Task: estimate the r2SCAN result for a Zr substitutional on Th (Zr_{Th}) in ThB6 (thorium boride) [Pm-3m, no. 221] (1 in 4).
Answer: cell length a 4.110 Å, doped-site bond distance d_avg, averaged over the 24 nearest neighbours 3.080 Å and atomic volume change ΔΩ/Ω_0 0.087 %

Task: estimate the SevenNet-0 (machine-learned potential) result for a (110)-oriented surface of anatase TiO2 [I41/amd, no. 141] (5.3 Å film).
Answer: surface energy σ 0.9 J/m^2
Measurements on TiO2 (anatase, I41/amd) find a mean surface energy of 0.7 J/m².

Q: What does PBE give for Na2O [Fm-3m]?
A: The static dielectric constant κ is 8.
Measurements on it find a static permittivity of 15 (at 450 MHz).

Q: What does revPBE+D3(BJ) give for a (11-20) film of CsRbI2 (about 11 Å thick ({110} on the underlying cubic axes))?
A: The E_vac − E_CBM is 1.5 eV.

Q: What does r2SCAN give for the (111) surface of CaCl2 [Fm-3m] (3.8 Å film)?
A: The surface energy σ is 0.2 J/m^2.

Task: estimate the PBE result for a (10-11)-oriented surface of rhombohedral Al4C3 (8.7 Å film).
Answer: E_vac − E_CBM 2.8 eV

Q: What does PBE+D3 give for a neutral Mg-on-Ga antisite defect (Mg_{Ga}) in normal spinel MgGa2O4 (28-atom cell)?
A: The total spin moment per cell is 0.999 μ_B and the largest atomic spin magnetic moment is 0.069 μ_B.

Q: What does MS2 give for a neutral vacant Nb site (Va_{Nb}) in NbGe2 (niobium germanide) [P3212, no. 153] (27-atom cell, Nb-rich) (remark: doubtful: it includes the strain energy of another functional's geometry)?
A: The defect formation energy is 3.1 eV.

Task: estimate the PBE result for Ca3Cu2O4Cl2 [I4/mmm].
Answer: cell length a 3.876 Å, unit-cell parameter c 21.82 Å, mass density 3.873 g/cc, mean nearest-neighbour (NN) spacing 2.254 Å and shortest interatomic distance d_min 1.940 Å
In the lab, Ca3Cu2O4Cl2 (I4/mmm) shows a = 3.863 Å (powder).

Q: What does LDA give for the (001) surface of C54 TiSi2 [Fddd] (4.3 Å film) (remark: doubtful: it includes the strain energy of another functional's geometry)?
A: The surface energy σ is 2.1 J/m^2.

Task: estimate the r2SCAN result for the neutral H interstitial (H_{i}) in Al2 As3 Ga3 P2 [R3m, no. 160] (30-atom cell).
Answer: computed maximum gap around the Fermi energy 1.354 eV and computed HOMO-LUMO energy gap ΔE_HL 0.000 eV

Q: What does PBE give for a neutral vacant Ru site (Va_{Ru}) in intermetallic NbRu2Al [P4/mmm, no. 123] (32-atom cell, from the pure elements)?
A: The defect formation energy is 2.2 eV.

Task: estimate the rev-vdW-DF2 result for a neutral Sc-on-Sn antisite defect (Sc_{Sn}) in SnSc2Te4 (tin scandium telluride) [R-3m, no. 166] (28-atom cell) (remark: doubtful: the moment doesn't fit the electron count, so bands are partly filled on this k-mesh).
Answer: total spin moment per cell 0.816 μ_B and largest atomic spin magnetic moment 0.255 μ_B

Task: estimate the PBEsol result for a neutral As-on-P antisite (site 4 of 4) in In3Ga2P4As [Cm] (30-atom cell).
Answer: computed maximum gap around the Fermi energy 0.450 eV and computed HOMO-LUMO energy gap ΔE_HL 0.450 eV

Q: What does PBE+D3 give for In5GaAs2P4 [P1]?
A: The harmonic mean of the directional hole effective masses is 0.114 mₑ.

Task: estimate the r2SCAN result for Br substituting for S (site 2 of 2) in Cd4S3Se [R-3m] (1 in 12).
Answer: DOS within ~0.4 eV of E_F 0.058 states/eV per atom

Q: What does PBEsol give for a Cr substitutional on W (Cr_{W}) in a sheet of S1 Se1 W1 (25% Cr) (remark: doubtful)?
A: The thickness d from the bottommost to the topmost atom is 3.267 Å, the doped-site bond distance d_avg, averaged over the 6 nearest neighbours is 2.379 Å and the change in the in-plane area per atom is -1.598 %.

Q: What does PBE0@PBE give for a 2D sheet of δ-GaSe (3 layers)?
A: The computed minimum direct energy gap is 2.796 eV.
In the lab, GaSe (P63mc) shows a band gap of 2.3 eV (film, 3 layers, 77 K, scanning tunnelling spectroscopy).

Task: estimate the r2SCAN result for a 2D sheet of Bi3Se4 (bismuth selenide) [R-3m, no. 166] (1 layer).
Answer: computed VBM–CBM gap 0.0 eV

Task: estimate the LDA result for Ge1 Mg2 O6 Ti1 [R3, no. 146].
Answer: formation energy per atom -2.8 eV per atom

Q: What does PBE give for a (11-20) film of MgTe (about 9 Å thick)?
A: The E_vac − E_CBM is 3.2 eV.

Q: What does r2SCAN give for a Br substitutional on Se (Br_{Se}) in Cd2 S1 Se1 [R-3m, no. 166] (25% Br) (remark: doubtful)?
A: The DOS within ~0.4 eV of E_F is 0.093 states/eV per atom.

Task: estimate the PBE+D3(BJ) result for a 2D sheet of S1 Se3 W2 [Cm, no. 8] (1 layer) (remark: doubtful).
Answer: E_vac − E_CBM 3.7 eV

Task: estimate the PBEsol result for the (11-20) surface of Gd2O2Se [P-3m1] (7.7 Å film).
Answer: E_vac − E_VBM 4.3 eV